First-principles data

InS (P6_3/mmc), two-dimensional structure, 3 layers | HSE06@PBE | electron affinity χ: 4.59 eV
vacancy-ordered double perovskite SnRb2Cl6, (111) surface, 17.5 Å film | rSCAN | electron affinity χ: 4.13 eV
orthorhombic GeS (Pnma), two-dimensional structure, 2 layers | r2SCAN+rVV10 | electron affinity χ: 3.47 eV; vs measured: GeS (Pnma): electron affinity 4.11 eV (photoemission ionisation energy minus band gap)
Bi2PbTe4 (R3m), two-dimensional structure, 1 layer | rev-vdW-DF2 (remark: doubtful) | electron affinity χ: 5.57 eV
rock salt KH, (110) surface, 15.9 Å film | HSE06 | electron affinity χ: 0.85 eV
Ga5P2As3 (Imm2), (100) surface, 3.9 Å film | r2SCAN (remark: doubtful: the k-points may have missed a band edge, or a crossing of bands) | electron affinity χ: 3.57 eV
In3Al2P2As3 (R3m), (11-20) surface, 8.3 Å film | PBEsol | electron affinity χ: 4.07 eV
Pb4TeSSe2 (P4mm), (110) surface, 15.4 Å film | PBEsol | electron affinity χ: 4.02 eV
Al2PAs (Pmn2_1), (110) surface, 3.4 Å film | PBE | electron affinity χ: 2.90 eV
rutile GeO2 (P42/mnm), (001) surface, 7.3 Å film | r2SCAN | electron affinity χ: 6.05 eV
NaH (Fm-3m), (110) surface, 10.2 Å film | HSE06 | electron affinity χ: 1.03 eV
SiGeO4 (I4_1md), (110) surface, 4.3 Å film | r2SCAN | electron affinity χ: 5.22 eV
Bi2Sb2SeTe5 (Cm), (010) surface, 6.4 Å film | PBE | electron affinity χ: 4.41 eV
zinc blende SiGe (F-43m), (110) surface, 21.8 Å film, hydrogen-capped | PBE0@PBE | electron affinity χ: 3.12 eV
Ag2KAsO4 (I-42m), (100) surface, 8.8 Å film | r2SCAN+D4 | electron affinity χ: 4.43 eV
rock salt NaCl, (110) surface, 11.9 Å film | HSE06@PBE | electron affinity χ: 1.64 eV; vs measured: NaCl (Fm-3m): electron affinity 0.8 eV (published photoelectric threshold minus luminescence-excitation gap)